[SevenNet-l3i5 (machine-learned potential)] Ir2SrZn in R-3m, No. 166: bulk modulus = 71 GPa
[MACE-MPA-0 (machine-learned potential)] Ag5LiO8Sb2 in P-4, No. 81 (remark: doubtful: the cell and its end members may not have kept one structure): energy of mixing from Ag3SbO4 and Li3SbO4 in the P-43n structure = -2.207 meV/atom
[DFT (PBEsol)] Hf2CN in P63/mmc: density of states within about 0.2 eV of the Fermi level = 0.343 states/eV per atom
[HSE06 hybrid DFT] Ba2SrW2O9 in R-3m, +3.38% shear strain between [1-100] and [0001]: calculated smallest direct gap = 4.136 eV
[r2SCAN+D3(BJ)-ATM] TaWMo2N4 in Pmm2: density of states within about 0.2 eV of the Fermi level = 0.462 states/eV per atom
[mBEEF] Rb2ZrClI3Br2 in Cm: volume = 40.9 Å³/atom
[rVV10] S2Se2SnZr in Pm, No. 6: volume = 25.6 Å³/atom
[HSE06 hybrid DFT] AgAl in P4mm, No. 99: density of states within about 0.2 eV of the Fermi level = 0.292 states/eV per atom
[r2SCAN meta-GGA] Ba2F2OSe2Ta2 in I4/mmm, No. 139, in the Ba2V2Se2OF2 lattice: mean distance to the nearest neighbour = 2.486 Å, mean distance from the Ta site to its 2 nearest neighbours = 2.143 Å
[rVV10] La2O5Se in Aem2, No. 39 (remark: doubtful): hole mass (harmonic mean over directions) = 2.726 m_e
[r2SCAN meta-GGA] Ba6Cd2In3Na in Immm, No. 71: lattice constant a = 6.042 Å, lattice constant b = 8.609 Å, lattice constant c = 18.16 Å, density = 4.979 g/cm³, mean distance to the nearest neighbour = 3.667 Å, shortest distance from Na to its first shell of neighbours = 3.789 Å
[HSE06 hybrid DFT] NiTa2V in P4/mmm, No. 123: volume = 14.8 Å³/atom
[r2SCAN meta-GGA] BIn4P5 in I-4m2, No. 119: lowest optical phonon at the zone centre (negative if imaginary) = 46.70 cm⁻¹
[PET-OMat-S (machine-learned potential)] delta′-NTi2, (001)-plane biaxial strain: +1%: volume = 13.0 Å³/atom [lab value: unstrained NTi2 (I41/amd): volume 12.58 Å³/atom (diffraction)]
[MS-PBEl] O3S3Ti4 in C2, No. 5 (remark: doubtful: it includes the strain energy of another functional's geometry): energy of mixing from Ti2O3 and Ti2S3 in the Immm structure = 144.8 meV/atom
[HSE06 hybrid DFT] HfO8PbSi2 in I-4m2, No. 119: calculated band gap = 3.13 eV